Calculated properties

Formula  Symmetry  Case  lab value  Method  Remark  Result
SnSi₁₁  C222, no. 21  (001) biaxial strain, ε = -0.8%  -  PBEsol  -  average DOS within approximately ±0.4 eV of the Fermi level 0.363 states/eV per atom; average in-plane normal stress (+ tensile, − compressive) -1.900 GPa
Co3Ag2Cu  P3m1  +0.8% biaxial strain in the (0001) plane  -  PBE  -  average DOS within approximately ±0.4 eV of the Fermi level 0.835 states/eV per atom; spin polarisation of the electronic states near the Fermi level -60.53 %; largest on-site spin moment 1.744 Bohr magnetons; E(ε) − E(0) 1.522 meV per atom; average in-plane normal stress (+ tensile, − compressive) 2.145 GPa
PbSi₂Ge₃  Cm, no. 8  (100) biaxial strain, ε = +2.25%  -  r²SCAN  -  average DOS within approximately ±0.4 eV of the Fermi level 0.087 states/eV per atom; E(ε) − E(0) 8.660 meV per atom; average in-plane normal stress (+ tensile, − compressive) 2.465 GPa
Sn3CGe2  Cm  -  -  r²SCAN  -  average DOS within approximately ±0.4 eV of the Fermi level 0.118 states/eV per atom
WMo₂N₃  P-6m2, no. 187  -3% [0001] uniaxial strain  -  LDA  -  average DOS within approximately ±0.4 eV of the Fermi level 0.430 states/eV per atom
HgCr2S4  Fd-3m  -3% uniaxial strain along [110]  unstrained HgCr2S4 (Fd-3m): ordered moment 2.7 μB (for Cr, 1.5 K, neutron powder diffraction)  WC  -  average DOS within approximately ±0.4 eV of the Fermi level 0.229 states/eV per atom; spin polarisation of the electronic states near the Fermi level 86.02 %; largest on-site spin moment 2.688 Bohr magnetons
Ti5NbN6  P-3m1  +2.25% uniaxial strain along [1-100]  -  r²SCAN  -  average DOS within approximately ±0.4 eV of the Fermi level 0.436 states/eV per atom; E(ε) − E(0) 6.228 meV per atom; uniaxial stress σ (positive in tension) 9.118 GPa
Fe2GeO4  Fd-3m  -  ordered moment 3 μB (for Fe, give or take 0.1, in a non-coplanar order with six propagation vectors, by neutron diffraction, on a single crystal)  PBEsol  -  average DOS within approximately ±0.4 eV of the Fermi level 0.451 states/eV per atom; spin polarisation of the electronic states near the Fermi level -98.67 %; largest on-site spin moment 3.396 Bohr magnetons
Ge₇C  C2/m, no. 12  (001) biaxial strain, ε = +0.75%  -  GFN1-xTB (tight binding)  -  average DOS within approximately ±0.4 eV of the Fermi level 0.105 states/eV per atom; E(ε) − E(0) 1.092 meV per atom; average in-plane normal stress (+ tensile, − compressive) 1.080 GPa
Bi₃Ta₃Te₄Se₂  P3m1, no. 156  -  -  PBE+D3(BJ)  -  average DOS within approximately ±0.4 eV of the Fermi level 0.351 states/eV per atom
CeYCo₆B₄  P6/mmm, no. 191  (0001)-plane biaxial strain: +3%, cell clamped out of plane  -  PBEsol  -  average DOS within approximately ±0.4 eV of the Fermi level 0.692 states/eV per atom; average in-plane normal stress (+ tensile, − compressive) 13.61 GPa
rock-salt HgTe  Fm-3m  started as rocksalt  -  optB88-vdW  -  average DOS within approximately ±0.4 eV of the Fermi level 0.529 states/eV per atom
LaMn₄In₈  I4/mmm, no. 139  -  -  PBE  -  average DOS within approximately ±0.4 eV of the Fermi level 0.670 states/eV per atom; spin polarisation of the electronic states near the Fermi level -35.98 %; largest on-site spin moment 2.828 Bohr magnetons
Mo₃Sb₇  Im-3m, no. 229  at 2 GPa  -  AM05  doubtful  average DOS within approximately ±0.4 eV of the Fermi level 0.717 states/eV per atom
Ga₂PBr  P3m1, no. 156  with the lattice vectors of Ga₂PCl  -  rev-vdW-DF2  -  average DOS within approximately ±0.4 eV of the Fermi level 0.158 states/eV per atom
CoCuRh4O8  F-43m  -2.25% uniaxial strain along [001]  -  revPBE  doubtful  average DOS within approximately ±0.4 eV of the Fermi level 0.404 states/eV per atom; spin polarisation of the electronic states near the Fermi level -27.10 %
NbW₃S₈  Pmm2, no. 25  -  -  LDA  doubtful  average DOS within approximately ±0.4 eV of the Fermi level 0.231 states/eV per atom
Hf2Ti4C3N3  Cm  -  -  PBEsol  -  average DOS within approximately ±0.4 eV of the Fermi level 0.302 states/eV per atom
NiPt  P3m1, no. 156  spin-restricted  -  PBEsol  doubtful  average DOS within approximately ±0.4 eV of the Fermi level 1.894 states/eV per atom
Sr₄RuIrO₈  C2/m, no. 12  (010) biaxial strain, ε = -2%  -  PBEsol  -  average DOS within approximately ±0.4 eV of the Fermi level 0.431 states/eV per atom; spin polarisation of the electronic states near the Fermi level -0.45 %; E(ε) − E(0) 8.532 meV per atom; average in-plane normal stress (+ tensile, − compressive) -5.280 GPa
SnGeTe₄  Cmc2₁, no. 36  -  -  LDA+SOC  -  average DOS within approximately ±0.4 eV of the Fermi level 0.457 states/eV per atom
HfV₃Si₈  Amm2, no. 38  -  -  PBE  -  average DOS within approximately ±0.4 eV of the Fermi level 0.545 states/eV per atom
Hf₃ZrN₄  P-1, no. 2  C2/m-ordered, unlike-pair fraction 42%  -  LAK  -  average DOS within approximately ±0.4 eV of the Fermi level 0.275 states/eV per atom
NbRuCo2  Pmm2  +0.5% uniaxial strain along [100]  -  PBE  -  average DOS within approximately ±0.4 eV of the Fermi level 1.145 states/eV per atom; E(ε) − E(0) 0.158 meV per atom; uniaxial stress σ (positive in tension) 0.885 GPa
Nb₃MoO₈  C222, no. 21  -1.5% [001] uniaxial strain  -  PBE  -  average DOS within approximately ±0.4 eV of the Fermi level 0.174 states/eV per atom
Zr4AlN3  P63/mmc  at 7.5 GPa  -  LDA  -  average DOS within approximately ±0.4 eV of the Fermi level 0.244 states/eV per atom
TaW₃S₆Te₂  P3m1, no. 156  -  -  rev-vdW-DF2  doubtful  average DOS within approximately ±0.4 eV of the Fermi level 0.237 states/eV per atom
Cd3Zn3S5Se  Pmm2  at 12 GPa  -  PBEsol  doubtful  average DOS within approximately ±0.4 eV of the Fermi level 0.112 states/eV per atom
W₃ReS₈  P-6m2, no. 187  at 0.5 GPa  -  PBE  -  average DOS within approximately ±0.4 eV of the Fermi level 0.248 states/eV per atom; largest on-site spin moment 0.004 Bohr magnetons
Cr4OSe3Cl4  Pmm2  -  -  rev-vdW-DF2  doubtful  average DOS within approximately ±0.4 eV of the Fermi level 0.295 states/eV per atom; spin polarisation of the electronic states near the Fermi level 95.41 %
TiHf₂VO₈  P2, no. 3  with the lattice vectors of TiHf₂NbO₈  -  PBEsol  doubtful: the average over energy may be far from the value at the Fermi level itself, and can even change the other way  average DOS within approximately ±0.4 eV of the Fermi level 0.280 states/eV per atom; spin polarisation of the electronic states near the Fermi level 97.91 %
TiNb5W2C4  Pm  +1.6% uniaxial strain along [001]  -  rSCAN  -  average DOS within approximately ±0.4 eV of the Fermi level 0.383 states/eV per atom